{"formula": "orthorhombic CsAsS3", "sg": "Cmce", "xc": "r²SCAN+rVV10", "net moment [μB/atom]": 0.00}
{"formula": "tetragonal ScTiN", "sg": "P4/nmm", "case": "(001) surface plane, slab: large", "xc": "RPBE", "adsorption energy of H by RPBE [eV]": -0.69, "adsorption energy of S by RPBE [eV]": -3.98, "adsorption energy of H less that of S by RPBE [eV]": 3.30}
{"formula": "orthorhombic K7AsS2", "sg": "Pnma", "xc": "HSE06+D3", "net moment [μB/atom]": 0.00}
{"formula": "monoclinic Cu2Ga2GeSiS8", "sg": "C2", "xc": "HSE06 hybrid DFT", "volume [Å³/atom]": 20.1}
{"formula": "tetragonal LaCo2As2", "sg": "I4/mmm", "xc": "r2SCAN meta-GGA", "shear modulus [GPa]": 55, "Young's modulus [GPa]": 140}
{"formula": "β-chromic arsenate", "xc": "r2SCAN meta-GGA", "shear modulus [GPa]": 65, "Young's modulus [GPa]": 163}
{"formula": "orthorhombic platinum monosilicide (PtSi)", "sg": "P212121", "xc": "r2SCAN meta-GGA", "shear modulus [GPa]": 74, "Young's modulus [GPa]": 196}
{"formula": "CsGaSe2", "sg": "C2/c", "xc": "r2SCAN meta-GGA", "energy of formation [eV/atom]": -1.16}
{"formula": "monoclinic SrCa2GeS4", "sg": "P21/c", "xc": "r2SCAN meta-GGA", "density [g/cm³]": 3.15, "energy above competing phases [meV/atom]": 73, "cohesive energy [eV/atom]": 4.58}
{"formula": "orthorhombic Ag2S3", "sg": "Fdd2", "case": "chlorine at the sulfur position (Cl_S)", "xc": "the study of a defect (r²SCAN+rVV10, against HSE06's band edges)", "defect's formation energy in mid-gap, under the growth that favours it [eV]": -0.51}
{"formula": "Mg2PtO4", "sg": "P4122", "xc": "a hybrid's calculation of manganese's light (HSE06 ΔSCF on r²SCAN+U's structure, scaled to measurement)", "energy of Mn²⁺'s emission [eV]": 2.19}
{"formula": "hexagonal CuMo2N3", "sg": "P-6m2", "case": "compare: mixture", "xc": "DFT-LDA", "volume in LDA [Å³ per atom]": 10.28, "formation energy in LDA [eV per atom]": -0.635}